Calculated properties

tetragonal TiPd (space group P4/mmm), Co-for-Pd substitution, 1/16 substitution
functional: HSE06
remark: doubtful: it includes the strain energy of another functional's geometry
substitution energy: 1.37 eV

FeCuBi2O6 (space group R3), neutral Cu vacancy, 40-atom cell, from the pure elements
functional: r2SCAN
remark: not the ground state; doubtful
formation energy: 2.12 eV

tetragonal CdCoO$_2$ (space group P4/mmm)
functional: WC
density of states within about 0.4 eV of the Fermi level: 0.861 states/eV per atom
spin polarisation near the Fermi level: -83.84 %
largest spin moment on one atom: 2.567 μB

monoclinic Mo$_2$As$_3$ (space group P2$_1$/m)
functional: r2SCAN+rVV10
density of states within about 0.2 eV of the Fermi level: 0.428 states/eV per atom

triclinic PtSi$_4$P$_4$ (space group P1), Ge-for-Si substitution (site 4 of 4), 1/16 substitution
functional: HSE06
remark: doubtful: the cell isn't fully relaxed
calculated widest gap near the Fermi level: 0.389 eV
calculated gap between filled and empty levels: 0.389 eV

tetragonal ScSbSe (space group P4/nmm)
functional: r2SCAN+rVV10
formation energy: -1.27 eV/atom

monoclinic ordered Si$_{0.5}$Ge$_{0.5}$ (space group P2$_1$)
functional: PBE0
calculated band gap: 1.64 eV
experimental value: Si0.5Ge0.5 (alloy, amorphous): optical gap = 1.45 eV (film, hydrogenated a-Si,Ge:H, about 50 at.% Ge, glow discharge, Tauc plot)

rhombohedral LiNbO$_2$ (space group R3m)
functional: HISS+SOC
calculated band gap: 2.70 eV

rhombohedral LiCu$_3$ (space group R$\bar{3}$m)
functional: PBEsol
volume: 11.4 Å³/atom

NbV2S6 (space group P-31m)
functional: LDA+SOC
calculated band gap: 0.00 eV

orthorhombic ordered Hf$_{0.2}$Zr$_{0.4}$Ti$_{0.4}$N (space group Immm), (001) facet, 15.6 Å thick film
functional: WC
remark: doubtful
density of states within about 0.2 eV of the Fermi level: 0.460 states/eV per atom

monoclinic BaS$_2$ (space group C2/c)
functional: HSE06@PBE
calculated band gap: 2.51 eV
experimental value: BaS2 (C2/c): band gap = 2.72 eV (nanostructure, diffuse reflectance)